DFT results

| compound | space group | case | functional | remark | theoretical energy gap [eV] | measured |
|---|---|---|---|---|---|---|
| rock-salt CaSe | Fm-3m | - | HSE | - | 3.0 | band gap 3.85 eV (NaCl structure, 2 K, indirect, X-Gamma) |
| Mg3S2Se | I-4m2 | - | PBE0@PBE | - | 4.7 | - |
| niningerite (MgS) | - | -3% [110] uniaxial strain | GW (G₀W₀@PBEsol) | - | 4.0 | - |
| ε-ZrH2 | I4/mmm | - | LAK | - | 0.0 | - |
| MgO2Zn | P3m1, No. 156 | - | GW (G₀W₀@PBE) | - | 3.5 | Mg0.5Zn0.5O (alloy): band gap 4.5 eV (film, metastable solid solution) |
| MgSe2TeZn2 | P3m1, No. 156 | lattice fixed to that of CdZn2Se2Te | PBE0 | - | 2.5 | - |
| zinc-blende CdS | F-43m | - | LDA | - | 0.8 | band gap 2.4 eV (zincblende, 300 K, direct) |
| CsCl-type AgMg | - | biaxial ε∥ = +0.8%, (110) plane | optB88-vdW | - | 0.0 | unstrained AgMg (Pm-3m): band gap 0 eV (metallic, no gap) |
| LaO3Sc | P-6m2, No. 187 | under 1.5 GPa pressure | vdW-DF-C09 | - | 1.3 | LaO3Sc (Pnma) at ambient pressure: band gap 6.0 eV (onset of optical conductivity) |
| Al2BSb3 | I-4m2, No. 119 | - | RPBE | doubtful: the gap is so narrow that the bands may be crossed or inverted | 0.1 | - |
| hexagonal TeZn | P63mc, No. 186 | +0.8% [0001] uniaxial strain | HSE | - | 2.3 | TeZn (P63mc): band gap 2.3 eV (nanostructure, micro-photoluminescence of single nanowires at room temperature) |
| LiNZn | F-43m, No. 216 | - | GGA-PBEsol | - | 0.7 | band gap 1.98 eV (photoacoustic spectroscopy) |
| TiP-type AsZr | - | under 16 GPa pressure | GGA-PBEsol | - | 0.0 | AsZr (P63/mmc) at ambient pressure: band gap 0 eV (metallic, no gap) |
| GaP | F-43m, No. 216 | lattice fixed to that of GaAs | HSEsol | - | 1.7 | GaP (F-43m): band gap 2.24 eV (p-type) |
| fluorite CdF2 | Fm-3m | -0.8% biaxial strain in the (001) plane | MS2 | - | 3.3 | unstrained CdF2 (cubic fluorite, Fm-3m): band gap 8.0 eV |
| Cd2P2Sr | P-3m1, No. 164 | lattice fixed to that of CaCd2P2 | HSE06@PBE | - | 1.8 | Cd2P2Sr (P-3m1): band gap 1.29 eV (a direct gap, at 298 K, by photoluminescence, on a powder) |
| brucite (H2MgO2) | - | +1% strain along [11-20], no Poisson relaxation | HSE | - | 6.3 | - |
| HgLi | Pm-3m, No. 221 | lattice fixed to that of LiPb | GGA-PBEsol | - | 0.0 | - |
| CdMgS2 | P3m1, No. 156 | +1.5% [0001] uniaxial strain | PBE+D3(BJ) | - | 2.0 | - |
| ZB InP | - | biaxially strained by +1.5% in the (001) plane, cell otherwise fixed | vdW-DF-C09 | - | 0.3 | unstrained InP (sphalerite, F-43m): band gap 1.35 eV (at Γ) |
| griceite (FLi) | - | under 3 GPa pressure | GW (G₀W₀@PBE) | - | 14.2 | FLi (Fm-3m) at ambient pressure: optical gap 12.61 eV (at an unstated temperature) |
| NiAs-type PdTe | - | - | AM05 | - | 0.0 | band gap 0 eV (a metal, no gap) |
| Nowotny–Juza AsLiMg | - | under 5 GPa pressure | GW (G₀W₀@PBEsol) | - | 2.0 | - |
| cristobalite-type BO4P | - | - | HSE06@PBE | - | 9.4 | - |